| Formula | Space group | System | experiment | Method | Remark | Computed band-gap energy [eV] |
|---|---|---|---|---|---|---|
| trigonal Ta2MoCo9 | P-3m1 | (0001) slab, slab thickness = 18.6 Å | - | OFR2 | - | 0.00 |
| rhombohedral SrPtF6 | R-3m | - | - | hybrid DFT (HSE06) | - | 4.81 |
| tetragonal Fr2RbNbTe4 | I-42m | (100) slab, slab thickness = 18.4 Å | - | DFT-PBEsol | doubtful: the cells may differ in a second way, such as a distortion that only some of them made, so their differences needn't come from the stated change | 1.15 |
| RbHg2InTe4 | I222 | (010) surface, 4.4 Å film | - | hybrid DFT (HSE06) | - | 2.80 |
| orthorhombic ScNbO4 | Cmmm | - | ScNbO4 (P2/c): optical gap = 4.8 eV (from a fit with excitons, not a Tauc plot, at room temperature, by diffuse reflectance, on a powder) | DFT-PBEsol | doubtful | 2.13 |
| tetragonal BaMg2As2 | I4/mmm | (100) slab, slab thickness = 12.9 Å | - | hybrid DFT (HSE06) | - | 0.94 |
| monoclinic SrCoTeO5 | C2/c | (110) slab, slab thickness = 10.4 Å | - | DFT (r2SCAN) | - | 1.09 |
| La3CuO6 | - | (110) film, about 10 Å thick, orientation given in the ordered crystal's axes, with sulfur in place of the outermost oxygen | - | hybrid DFT (HSE06) | - | 1.45 |
| tetragonal InVO4 | I4_1/a | - | - | DD-r²SCANH | - | 3.45 |
| InSb2Se | P-1 | - | - | BLYP | - | 0.00 |
| MgCd3Se4 | P-43m | - | - | DD-r²SCANH | - | 2.47 |
| Mn2FeNi | I-4m2 | - | - | DFT-PBEsol | doubtful | 0.00 |
| hexagonal TiPdSi | P-62m | (10-10) slab, slab thickness = 14.7 Å | - | DFT (r2SCAN) | - | 0.00 |
| orthorhombic ScNbCo2Sb2 | Pmn2_1 | (110) slab, slab thickness = 11.3 Å | - | hybrid DFT (HSE06) | - | 0.71 |
| orthorhombic UCdO4 | Cmmm | (010) slab, slab thickness = 3.5 Å | - | hybrid DFT (HSE06) | - | 3.81 |
| NaGaO2 | - | (010) film, thickness ≈ 7 Å, Cu substituted for the outermost Na | - | HISS | - | 3.95 |
| orthorhombic Pb2SnS3 | Imm2 | (100) slab, slab thickness = 8.3 Å | - | hybrid DFT (HSE06) | - | 1.70 |
| trigonal ScGaAl2O6 | P-3m1 | (10-10) slab, slab thickness = 5.4 Å | - | hybrid DFT (HSE06) | - | 3.87 |
| trigonal LaAg3Sb2 | P-3m1 | - | - | DFT (r2SCAN) | - | 0.18 |
| orthorhombic PdAuAl2 | Pmn2_1 | - | - | BEEF-vdW | - | 0.00 |
| tetragonal TiAu2 | I4/mmm | (101) slab, slab thickness = 6.3 Å | - | PBEsol+DMFT | - | 0.00 |
| Co5Al | P-62m | (10-10) surface, 3.7 Å film | - | hybrid DFT (HSE06) | - | 0.00 |
| rhombohedral Na2ScO6I | R-3 | (11-20) slab, slab thickness = 8.2 Å | - | HISS | - | 2.86 |
| tetragonal ordered PbSnS0.5Se1.5 | P4mm | (110) slab, slab thickness = 9.0 Å | - | sX-LDA | - | 0.67 |
| tetragonal ordered TiTa0.5Nb0.5N2 | I4/mmm | - | - | HSEsol | - | 0.00 |
| tetragonal RbAgC2 | P4/mmm | - | - | HISS | - | 4.00 |
| monoclinic NaCuHgGeS4 | C2 | - | - | hybrid DFT (HSE06) | - | 1.61 |
| YTe2 | P4/nmm | (100) surface, 11.0 Å film | - | HSE12s | - | 0.00 |
| monoclinic GaGe3C3N | Pm | - | - | DFT (LDA) | - | 1.93 |
| tetragonal HfVAu4 | P4/mmm | (101) slab, slab thickness = 12.8 Å | - | hybrid DFT (HSE06) | - | 0.00 |
| monoclinic InGa2BAs4 | Cm | (010) slab, slab thickness = 3.9 Å | - | hybrid DFT (HSE06) | - | 2.08 |
| orthorhombic MoRu2Co | Pmm2 | - | - | DFT (r2SCAN) | - | 0.00 |